| Compound | Space group | Case | Functional | Remark | Result | experiment |
|---|---|---|---|---|---|---|
| SnSb | P4/mmm, tetragonal | uniaxial strain ε = +1.5% along [110] | WC | doubtful | mean magnitude of the group velocity on the Fermi surface 11.86 10⁵ m/s | - |
| SnPb | Pm-3m, cubic | - | r2SCAN+rVV10 | doubtful | mean magnitude of the group velocity on the Fermi surface 12.33 10⁵ m/s; energy relative to the P4/mmm phase -19.79 meV/atom | - |
| rock-salt CdSe | - | - | PW91 | - | mean magnitude of the group velocity on the Fermi surface 4.116 10⁵ m/s | - |
| CaTe3 | P4/mmm, tetragonal | - | PBE+D3(BJ) | - | mean magnitude of the group velocity on the Fermi surface 15.46 10⁵ m/s | - |
| TiN | P63/mmc, hexagonal | - | LDA | doubtful | mean magnitude of the group velocity on the Fermi surface 3.777 10⁵ m/s | - |
| SnAsGe2 | Pmm2, orthorhombic | - | LDA | - | mean magnitude of the group velocity on the Fermi surface 9.656 10⁵ m/s | - |
| Au3Mg | Pm-3m, cubic | - | WC | doubtful | mean magnitude of the group velocity on the Fermi surface 10.37 10⁵ m/s | - |
| MnTe | P63/mmc, hexagonal | pressure: 1 GPa | PBE | - | mean magnitude of the group velocity on the Fermi surface 3.270 10⁵ m/s; largest atomic spin magnetic moment 3.735 μ_B | MnTe (P63/mmc): ordered moment = 4.62 μB (for Mn, at 2 K, by neutron diffraction, on a single crystal) |